Computed values

InGaSeTe, sheet; vdW-DF-C09 (remark: doubtful); electron affinity: 4.36 eV
Li4NbO12Ta3 (R3, #146); PBEsol (remark: doubtful); mean electron effective mass: 1.12 electron masses
ordered Hf0.25Zr0.75C (Pm-3m, #221), neutral zirconium-on-hafnium antisite defect, 32-atom supercell, referenced to the pure elements; PBEsol; formation energy: 0.12 eV
GeSe6Sn2 (C2/m, #12), isolated sheet, 1-layer slab; HSE06+D3(BJ); electron affinity: 5.34 eV
B8Nb3Zr (P6/mmm, #191); PET-MAD-S 1.6 (machine-learned potential); volume: 9.5 Å³ per atom
GaIn2S2Te2 (Pm, #6); HSE06; computed band gap: 0.00 eV
cubic P2Si, neutral phosphorus vacancy defect, 24-atom cell, P-rich growth conditions; PBEsol+D3(BJ) (remark: doubtful: it includes the strain energy of another functional's geometry); formation energy: 2.42 eV
BaO3Se (P2_1/m, #11), (010) surface plane, film thickness 8.5 Å; PBE (remark: doubtful: it includes the strain energy of another functional's geometry); surface energy: 0.46 J/m²
Hf2PtNiSn2 (R3m), (11-20) surface, 4.4 Å film; PW91; computed band gap: 0.33 eV
Sr4PdPb (Pmn21), (100) surface, 10.7 Å film; vdW-DF-cx; work function: 1.35 eV
zincblende SZn (F-43m, #216), (110) surface plane, film thickness 7.7 Å; LDA; electron affinity: 3.92 eV [observed: electron affinity 3.8 eV ((110) face, photoemission ionisation energy minus band gap)]
wurtzite CSi, neutral silicon vacancy defect, 36-atom supercell; PBEsol; computed widest gap near the Fermi level: 1.553 eV; computed gap between filled and empty levels: 0.000 eV [observed: undoped CSi (2H, P63mc): band gap 3.2 eV]
ordered Mg0.25Zn0.75O (P3m1, #156), zinc-site lithium (site 2 of 3), (0001)-oriented, in-plane biaxial strain of -2%, 1 of 12 sites doped; PBEsol; lattice constant a: 3.186 Å; lattice constant c: 10.51 Å; mean distance from the doped site to its 4 nearest neighbours: 1.955 Å; change in volume per atom: -0.651 %
kyawthuite (BiO4Sb); HSE06@PBE; computed widest gap near the Fermi level: 3.840 eV; computed gap between filled and empty levels: 3.840 eV
HfPdSi (Pnma, #62), (001) surface plane, film thickness 7.6 Å; PET-OMat-S (machine-learned potential); surface energy: 2.12 J/m²
CoCs4MnS4 (I222, #23); PBE; formation energy: -0.86 eV per atom